Computed values

Task: estimate the r2SCAN meta-GGA result for BaPoF4 in I4/mcm.
Answer: cell volume per atom 20 Å³/atom

Q: What does r2SCAN meta-GGA give for Ca3Ir4Sb4 in I-43m?
A: The cell volume per atom is 23 Å³/atom.

Task: estimate the r2SCAN meta-GGA result for NaLuW2O8 in I-4.
Answer: cell volume per atom 12 Å³/atom

Q: What does r2SCAN+U give for CrAsO3 in Pnma?
A: The cell volume per atom is 11 Å³/atom.

Task: estimate the r2SCAN meta-GGA result for U2OsIr5 in P4/mmm.
Answer: cell volume per atom 16 Å³/atom

When PbO (P4/nmm) is measured, the volume is 19.67 Å³/atom (182 K, diffraction).
Task: estimate the r2SCAN+rVV10 result for PbO in Pmn21.
Answer: cell volume per atom 19 Å³/atom

Task: estimate the r2SCAN meta-GGA result for LiMn2BO4 in I-42m.
Answer: cell volume per atom 10 Å³/atom

Q: What does DFT (PBE) give for NaVF3 in Pnma?
A: The cell volume per atom is 13 Å³/atom.

Q: What does r2SCAN meta-GGA give for LuMn4GeP in Pmn21?
A: The cell volume per atom is 15 Å³/atom.

Q: What does r2SCAN meta-GGA give for PdCuSn in Pnma?
A: The cell volume per atom is 16 Å³/atom.

Task: estimate the r2SCANh result for Ca2YH7 in I4/mmm.
Answer: cell volume per atom 11 Å³/atom

Q: What does r2SCAN meta-GGA give for LiTlO2 in P2/m?
A: The cell volume per atom is 13 Å³/atom.

Task: estimate the DFT (PBE) result for ZrFe4Co6Au in P4/mmm.
Answer: cell volume per atom 13 Å³/atom

When NaCuTe (P4/nmm) is measured, the volume is 22.73 Å³/atom (diffraction).
Q: What does r2SCAN+rVV10 give for NaCuTe in F-43m?
A: The cell volume per atom is 21 Å³/atom.

Q: What does r2SCAN meta-GGA give for TlCdICl2 in Pnma?
A: The cell volume per atom is 30 Å³/atom.

Task: estimate the r2SCAN+rVV10 result for Lu2SF4 in R-3m.
Answer: cell volume per atom 13 Å³/atom

Task: estimate the r2SCAN+rVV10 result for Eu(PF6)Cl in R3m.
Answer: cell volume per atom 15 Å³/atom

Q: What does r2SCAN+rVV10 give for Tl2C6S in P-3m1?
A: The cell volume per atom is 18 Å³/atom.

Task: estimate the r2SCAN+rVV10 result for ThHf2Te6 in P-31m.
Answer: cell volume per atom 34 Å³/atom

Q: What does r2SCAN+U give for Ba3Mo2O6 in I4/mmm?
A: The cell volume per atom is 16 Å³/atom.

Experimentally, CuCl2 (C2/m) has a volume of 21.92 Å³/atom (diffraction).
Q: What does r2SCAN meta-GGA give for CuCl2 in Pbca?
A: The cell volume per atom is 22 Å³/atom.

Task: estimate the DFT (PBEsol) result for NaLiTa2O6 in Immm.
Answer: cell volume per atom 11 Å³/atom

Task: estimate the r2SCAN meta-GGA result for Mn4GeSb3 in P63/mmc.
Answer: cell volume per atom 20 Å³/atom

Q: What does r2SCAN meta-GGA give for YCuAs in Pnma?
A: The cell volume per atom is 18 Å³/atom.

Q: What does r2SCAN+rVV10 give for Ni(ClO4)2 in R-3?
A: The cell volume per atom is 12 Å³/atom.

Measurements on Zr2Si (I4/mcm) find a volume of 19.29 Å³/atom (diffraction).
Task: estimate the DFT (PBE) result for Zr2Si in I4/mcm.
Answer: cell volume per atom 19 Å³/atom

Task: estimate the r2SCAN+U+rVV10 result for Li7V2O2Cl9 in P-1.
Answer: cell volume per atom 17 Å³/atom

When LuCuS2 (Pnma) is measured, the volume is 20.06 Å³/atom (diffraction).
Q: What does HSE06 hybrid DFT give for LuCuS2 in Pnma?
A: The cell volume per atom is 20 Å³/atom.

Q: What does r2SCAN meta-GGA give for MgTiF6 in R-3?
A: The cell volume per atom is 13 Å³/atom.

Task: estimate the r2SCAN+rVV10 result for Zr3N2Se2Br2 in P-3m1.
Answer: cell volume per atom 21 Å³/atom

Experimentally, Ge (Fd-3m) has a volume of 22.63 Å³/atom (diffraction).
Task: estimate the DFT (PBE) result for hcp Ge.
Answer: cell volume per atom 19 Å³/atom

Q: What does r2SCAN+U+rVV10 give for SrCaFe2O4 in P4/mmm?
A: The cell volume per atom is 13 Å³/atom.